Simulation summary

## AlZnBO4 (I-4)
vdW-DF-cx results
calculated band gap: 4.1 eV

## PbSnHg2As4 (I-42m)
DFT (r2SCAN) results
calculated band gap: 0.0 eV

## AuAg2Rb3Cl6 (C2/m)
hybrid DFT (HSE06) results
calculated band gap: 4.8 eV

## NaAg3HfS4 (P-43m), +2.25% shear strain between [001] and [110]
hybrid DFT (HSE06) results
calculated band gap: 2.4 eV

## TiNbCN (P-3m1)
AM05 results
calculated band gap: 0.0 eV

## Sr4AsSbBr2 (P2/m)
hybrid DFT (HSE06) results
calculated band gap: 1.7 eV

## LiHfRhSi (F-43m)
B1WC results
calculated band gap: 2.5 eV

## NiSrGe3 (Fmm2)
hybrid DFT (HSE06) results
calculated band gap: 0.0 eV

## Al4GaInP2As4 (Cm)
hybrid DFT (HSE06) results
calculated band gap: 2.2 eV

## AgAuBr2Cl2 (P-1)
HSE03 results
calculated band gap: 1.2 eV

## Be2C3 (Pnnm)
DSH results
calculated band gap: 2.1 eV

## half-Heusler PtScSb
SCAN+rVV10 results
calculated band gap: 0.9 eV

## Al4Ga2N3P3 (Cm)
WC results
calculated band gap: 0.2 eV

## ZnGe2O5 (C2/c)
DFT (r2SCAN) results
calculated band gap: 2.7 eV

## IrAgS2 (R3m)
GW (G0W0 from r2SCAN) results
calculated band gap: 0.8 eV

## Ac4N2Te3 (C2/m)
DFT (r2SCAN) results
calculated band gap: 1.3 eV

## Mo3Ti3Ge2Si (P-62m)
WC results
calculated band gap: 0.0 eV

## Fe2Co (P-3m1)
hybrid DFT (HSE06) results
calculated band gap: 0.0 eV

## Cd3Be2Se5 (R3m), fixed Be2Zn3Se5 cell
DFT (PBEsol) results
calculated band gap: 1.2 eV

## ordered Zn0.5Cd0.5Te (P3m1)
hybrid DFT (HSE06) results
calculated band gap: 0.3 eV

## LaHf2CoIr (Cmcm)
hybrid DFT (HSE06) results
calculated band gap: 0.0 eV

## AlGaNiZn (P4mm)
DFT (LDA) results
calculated band gap: 0.0 eV

## Zn2HgCdTe4 (P-4m2)
hybrid DFT (HSE06) results
calculated band gap: 1.3 eV

## AlH3 (Immm)
optB88-vdW results
calculated band gap: 2.0 eV
experiment: AlH3 (R-3c): optical gap 3.72 eV (powder, UV-vis diffuse reflectance absorption edge)

## PbSrBa2Se4 (P2/m), +2.25% (001) biaxial strain
B3PW91 results
calculated band gap: 3.2 eV

## strontium orthosilicate (Sr2SiO4) (Fddd)
hybrid DFT (HSE06) results
calculated band gap: 5.7 eV

## aluminium niobate (AlNbO4) (Cmmm)
SCAN+rVV10 results
calculated band gap: 1.8 eV

## Ta2TiSb (P42/mmc)
hybrid DFT (HSE06) results
calculated band gap: 0.0 eV

## Al2BPAs2 (P3m1), +0.5% (0001) biaxial strain
hybrid DFT (HSE06) results
calculated band gap: 1.1 eV

## CaWO4 (I41/a), +1.5% biaxial strain in the (001) plane
RS-DDH results
calculated band gap: 6.7 eV

## Mn4Al3Si (P4/mmm), +2.25% biaxial strain in the (001) plane
SCAN+rVV10 results
calculated band gap: 0.0 eV

## WC-type niobium mononitride, uniaxial strain ε = -2% along [11-20]
DFT (LDA) results
calculated band gap: 0.0 eV
experiment: unstrained NbN (Fm-3m): band gap 0 eV (a metal, no gap)